Calculated properties

NiNa₂O₂ (Immm), under uniaxial strain of +3% in the [100] direction / DFT (r2SCAN) / energy relative to the unstrained cell 8.128 meV/atom / uniaxial stress, positive in tension 7.095 GPa
ordered Mg₀.₂₅Zn₀.₇₅S (Pmm2), (001) in-plane biaxial strain of +3% / DFT-PBE / hole mass (harmonic mean over directions) 0.458 m_e / energy relative to the unstrained cell 8.270 meV/atom / mean in-plane stress, positive in tension 2.103 GPa
SnTiBa₂O₆ (P4/mmm), (001) in-plane biaxial strain of +0.5% / DFT-PBE / volume 14.0 Å³/atom
Mg₂BaP₂ (P3̄m1), (0001) in-plane biaxial strain of +1.5% / DFT-PBEsol / volume 25.0 Å³/atom
TiSnN₂Cl₂ (Pmm2) / PBE+D3(BJ) / energy of formation -0.86 eV/atom
In₂Te₂S (R3̄m) / PBE+D3(BJ) / density 6.284 g/cm³ / mean distance to the nearest neighbour 2.870 Å / lattice constant a 4.073 Å / lattice constant c 28.52 Å / mean distance from the In site to its 6 nearest neighbours 2.877 Å
SnZrS₃Se (P3m1), under uniaxial strain of -1.5% in the [11̄00] direction / PET-OMat-S+D3(BJ) (machine-learned potential) / energy relative to the unstrained cell 1.879 meV/atom / uniaxial stress, positive in tension -1.750 GPa
Li3N (P6/mmm), -1% biaxial strain in the (0001) plane / hybrid DFT (HSE06) / computed smallest direct gap 2.212 eV
NdAuPb (P63mc) / WC / net moment 1.09 μB/atom
NbSiC₂ (P3m1) / DFT-PBE / lattice constant a 3.212 Å / lattice constant c 16.58 Å / density 4.878 g/cm³ / mean distance to the nearest neighbour 1.969 Å / shortest distance from C to its first shell of neighbours 1.904 Å / longest distance from C to its first shell of neighbours 2.157 Å
AgNbO3 (Pm-3m) / DFT-PBEsol / volume 12.3 Å³/atom; vs measured: AgNbO3 (Pbcm): volume = 12.15 Å³/atom (292 K, diffraction)
HfTi₂C₃ (I4/mmm) / MACE-MPA-0 (machine-learned potential) / shear modulus (Hill average) 192.1 GPa / Young's modulus (Hill average) 456.7 GPa / elastic constant C11 491.7 GPa / elastic constant C12 139.5 GPa / elastic constant C13 94.03 GPa / elastic constant C33 561.3 GPa
Zn₃CaS₄ (P3m1) / DFT-PBE / computed band gap 2.04 eV
Si₆C₅Ge (P3m1) / DFT (r2SCAN) (remark: doubtful: it includes the strain energy of another functional's geometry) / energy of formation -0.09 eV/atom
CoRuSi₄ (R3̄m), external pressure of 7.5 GPa / PET-OMat-S (machine-learned potential) / volume 13.5 Å³/atom
ordered Ge₀.₅SiSn₀.₅C (P3m1), +2.25% biaxial (0001) strain at constant perpendicular cell length / DFT-PBEsol / mean distance to the nearest neighbour 2.111 Å / shortest distance from C to its first shell of neighbours 1.898 Å / longest distance from C to its first shell of neighbours 2.217 Å